crystal, space group, system, method, remark, result, experimental value
monoclinic AlNbO₄, -, "point defect Ta_Al, 1/6 substitution", hybrid DFT (HSE06), doubtful, substitution energy 2.37 eV, -
ScPS4, P-1, "sheet, 1 layer", r2SCAN+D3(BJ), -, hole mass (harmonic mean over directions) 1.779 m_e, -
ScZr4Se8, R-3m, "neutral Zr vacancy (site 2 of 2), 26-atom cell, from the pure elements", DFT (LDA), doubtful: it includes the strain energy of another functional's geometry, defect formation energy 5.02 eV, -
Cs₂SrZn₂Se₄, "C2/m, monoclinic", -, DFT-PBEsol, without LO-TO splitting, top optical phonon 231 cm-1, -
CaMnRuSi₂, "I4̄m2, tetragonal", "point defect Al_Si, 1/10 substitution", DFT-PBEsol, -, substitution energy 1.33 eV, -
FeCo₅Pd₂(112̄0) surface, "P3m1, trigonal", 6.4 Å thick film, DFT-PBEsol, -, surface energy 2.30 J/m2, -
SrCa2TeO6, R-3, "neutral Sr-on-Ca antisite, 40-atom cell", GW (G0W0 from PBEsol), -, theoretical widest gap near the Fermi level 5.538 eV; theoretical gap between filled and empty levels 5.538 eV, -
rhombohedral Al₄C₃, -, "point defect Li_Al (site 2 of 2), 1/16 substitution", hybrid DFT (HSE06), "doubtful: the moment doesn't fit the electron count, so bands are partly filled on this k-mesh", theoretical widest gap near the Fermi level 2.096 eV; theoretical gap between filled and empty levels 0.000 eV; net spin moment of the cell 0.750 μB; largest spin moment on one atom 0.246 μB, "undoped Al4C3 (R-3m): band gap = 2.3 eV (single crystal, optical absorption)"
Fe₃Ni₅(112̄0) surface, "R3m, rhombohedral", 3.7 Å thick film, PET-OMat-S (machine-learned potential), -, surface energy 2.33 J/m2, -
Cd2HgZn2Se5, R3m, -, hybrid DFT (HSE06), -, theoretical smallest direct gap 1.058 eV, -
wolframite InTaO4, P2/c, -, DFT-PBEsol, -, theoretical smallest direct gap 3.849 eV, -
Cs₂AuCdO(010) surface, "P2₁/m, monoclinic", 7.3 Å thick film, DFT (r2SCAN), -, mean distance to the nearest neighbour 2.464 Å; distance between the film's outermost nuclei 6.398 Å; shortest distance between two atoms 2.033 Å, -